Q: What does r²SCAN give for hexagonal Co15Ni2Pd (P-62m, no. 189)?
A: The largest atomic moment is 1.96 μB, the size of the spin polarisation at Fermi level is 67 % and the lead of parallel spins over the best other order is 94 meV per magnetic atom.

Q: What does r²SCAN give for tetragonal Sc2Ir5SiB2 (P4/mbm, no. 127)?
A: The density is 13.94 g/cm³, the energy above competing phases is -24 meV/atom, the cohesive energy is 7.00 eV/atom and the states at Fermi level is 0.24 per eV per atom.

Q: What does r²SCAN give for orthorhombic WGe2 (Pnma, no. 62)?
A: The density is 11.57 g/cm³, the energy above competing phases is 71 meV/atom, the cohesive energy is 5.17 eV/atom and the states at Fermi level is 0.11 per eV per atom.
Experiment gives WGe2 (MoSi2 type, I4/mmm) a density of 12.1 g/cm³ (X-ray density, Ge-rich limit of homogeneity range, X-ray powder diffraction).

Q: What does r²SCAN+rVV10 give for Ag2InAs (Pmm2)?
A: The volume is 22.6 Å³ per atom.

Q: What does r²SCAN give for beta-ZrSi (Cmcm)?
A: The volume is 17.6 Å³ per atom.
In experiments on it, the volume is 17.49 Å³/atom (diffraction).

Q: What does r²SCAN+DMFT at 600 K with a fixed double counting, paramagnetic give for Cr2CN (C2/m) (double counting: fixed, bands: r2scan, kelvin: 600)?
A: The paramagnet's gap by DMFT is 0.0 eV and the largest instantaneous local moment along one axis by DMFT is 2.29 μB.

Q: What does r²SCAN give for orthorhombic SrTiNb2N5 (Amm2, no. 38)?
A: The energy of formation is -1.29 eV per atom.

Task: estimate the r²SCAN result for orthorhombic W4Fe2Ge (Cmmm, no. 65) (remark: the magnetic order is undecided).
Answer: largest atomic moment 3.00 μB, magnetisation 0.60 T, size of the spin polarisation at Fermi level 23 % and lead of parallel spins over the best other order 0.0 meV per magnetic atom

Q: What does GGA-PBEsol give for the tetragonal NaCa3Mn8Si8 (113) surface (P4/mmm, no. 123)?
A: The surface energy is 1.49 J/m².

Q: What does r²SCAN give for orthorhombic TiGeRuO6 (C2221, no. 20) (remark: the magnetic order is undecided)?
A: The largest atomic moment is 1.06 μB, the magnetisation is 0.00 T and the lead of parallel spins over the best other order is -3 meV per magnetic atom.

Q: What does BEEF-vdW against the same mixture relaxed again give for MoRh2Cu (I4/mmm) (compare: mixture)?
A: The energy in BEEF-vdW above the mixture of its competing phases is 70 meV per atom.

Task: estimate the r²SCAN+U result for rhombohedral Fe7IrO12 (R3, no. 146).
Answer: largest atomic moment 3.90 μB, magnetisation 0.28 T and lead of parallel spins over the best other order -195 meV per magnetic atom